When rhombohedral Sb2Te3 is calculated with HSE06, corrected for spin-orbit coupling, the enthalpy of formation is -0.11 eV/atom. When it is measured, the formation enthalpy is -56.5 kJ/mol, or -0.117 eV/atom (rhombohedral, 298 K). When Al6BeO10 (No. 14) is calculated with vdW-DF-cx, the enthalpy of formation is -3.14 eV/atom. Experiment gives Al6BeO10 (phase not stated) a formation enthalpy of -1342.6 kcal/mol, or -3.4248 eV/atom (298 K). We ran RPBE on ZnHoCsTe3 (No. 63) and found that its enthalpy of formation is -1.11 eV/atom. We ran rev-vdW-DF2 on Ti3Na2O7 (No. 11) and found that its volume is 12.2 Å³/atom. Experimentally, it has a volume of 12.16 Å³/atom (diffraction). When orthorhombic Ba2SiO4 (No. 62) (single point on the r2SCAN geometry) is calculated with QSGW with the vertex, the calculated band gap is 8.77 eV. We ran B3LYP on InO3H3 (No. 148) and found that its cell parameter a is 11.466 angstrom and its c is 6.947 angstrom. When C54 TiSi2 (No. 70) is calculated with MS2, the volume is 13.9 Å³/atom. In the lab, it shows a volume of 14.14 Å³/atom (diffraction). When CuBa2TeO6 (No. 12) (single point on the r2SCAN geometry) is calculated with PBE0, the calculated band gap is 4.24 eV. We ran PBE0 on rhombohedral Bi and found that its θ_Debye is 131 K. Measurements on it find a Debye temperature of 117 K (calorimetric, low temperature). We ran PBE0 on wurtzite BeO and found that its frequency of the highest optical mode at Γ with LO–TO splitting is 1120 cm-1. When it is measured, the zone-centre LO phonon is 1085 cm⁻¹ (wurtzite, single crystal, A1). When chalcopyrite AlAgSe2 is calculated with r²SCANh, the calculated band gap is 2.41 eV. In the lab, AlAgSe2 (I-42d) shows a band gap of 2.55 eV. We ran revPBE on rhombohedral perovskite CsGeCl3 (remark: it relaxed far from the starting structure) and found that its enthalpy of formation is -1.35 eV/atom.